[OFR2] tetragonal CoAl5 (space group P4/mmm): average DOS within approximately ±0.2 eV of the Fermi level = 0.401 states/eV per atom
[r2SCAN] rhombohedral TaNbRuCo3 (space group R3m), +2.4% isotropic strain within the (11-20) plane: net magnetization = 0.84 μB/atom
[HISS] trigonal TiNbC (space group P3m1), P3m1 ordered phase, 50% dissimilar pairs: computed bandgap energy = 0.00 eV
[LDA] orthorhombic Pd5Al3 (space group Cmmm): average DOS within approximately ±0.2 eV of the Fermi level = 0.350 states/eV per atom
[WC] cubic TlYbBr3 (space group Pm-3m): K0 = 22 GPa
[CHGNet 0.3.0+D3(BJ) (machine-learned potential)] bcc Ar (space group Im-3m): ΔE vs. HCP = -4.69 meV atom⁻¹
[rVV10] monoclinic C5H4F2OS2 (space group C2/c), +1.5% isotropic strain within the (100) plane: E_strain = 0.535 meV atom⁻¹, average in-plane stress (tensile positive) = 0.424 GPa
[HSE06+D3] orthorhombic Ag2BiSbS2Cl4 (space group Amm2): computed bandgap energy = 1.90 eV
[HSE06] tetragonal NiZr4N5 (space group I4/m): net magnetization = 0.20 μB/atom
[r2SCAN] rhombohedral Pb3GeSe4 (space group R-3m) (remark: doubtful): orientationally averaged effective hole mass (harmonic average) = 0.117 m0
[PBEsol] β-Sn (space group I41/amd), -1.2% uniaxial strain along [001]: volume per atom = 26.8 Å³ per atom [lab value: unstrained Sn (I41/amd): volume 27.06 Å³/atom (298 K, diffraction)]
[rMS-RPBEl] orthorhombic Hg2ZnO3 (space group Cmc21): ΔHf = -0.41 eV atom⁻¹
[MACE-MPA-0 (machine-learned potential)] monoclinic BaSr2Co3O6 (space group C2): K0 = 78 GPa
[PBEsol] trigonal Mn4FeAl2O (space group P-3m1): ΔHf = -0.28 eV atom⁻¹
[HSE06] cubic MgTi3C (space group Pm-3m) (remark: doubtful: it includes the strain energy of another functional's geometry): ΔHf = -0.40 eV atom⁻¹
[PBEsol] cubic perovskite TlNiF3 (space group Pm-3m), -1% isotropic strain within the (110) plane: net magnetization = 0.00 μB/atom [lab value: unstrained TlNiF3 (6H, P63/mmc): saturation moment per atom 0.084 μB (77 K)]
[EAM (force field)] CoAg4Cu3 (space group P3m1): K0 = 119 GPa
[rev-vdW-DF2] orthorhombic HfSiC2 (space group Pmm2): average DOS within approximately ±0.2 eV of the Fermi level = 0.380 states/eV per atom
[HSE06] NaSrTiBiO6 (space group F-43m): computed lowest direct bandgap = 2.464 eV
[r2SCAN] orthorhombic KNi2Sb2P2 (space group Immm): a = 6.297 Å, b = 6.876 Å, lattice constant c = 7.218 Å, ρ_calc = 4.909 g/cm3, mean NN distance = 2.462 Å, min. Sb–1NN distance = 2.508 Å
[PET-OMat-S (machine-learned potential)] Nb5Mn4Ru (space group P4/mmm), +1% biaxial strain in the (001) plane: volume per atom = 15.0 Å³ per atom
[SCAN] tetragonal Pt6PbAl (space group P4/mmm): volume per atom = 15.5 Å³ per atom
[HSE06] orthorhombic titanium orthosilicate (TiSiO4) (space group Pmmm), -2% isotropic strain within the (001) plane: computed lowest direct bandgap = 2.912 eV
[HSE06] tetragonal Ge2ZrSnO6 (space group P4/mmm): energy at which optical absorption first reaches 10 per micrometre = 3.846 eV, power reflection coefficient at 589 nm = 18.68 %, index of refraction at 589 nm = 2.523, extinction coefficient k at 589 nm = 0.000, index of refraction at 193 nm = 1.857, extinction coefficient k at 193 nm = 1.907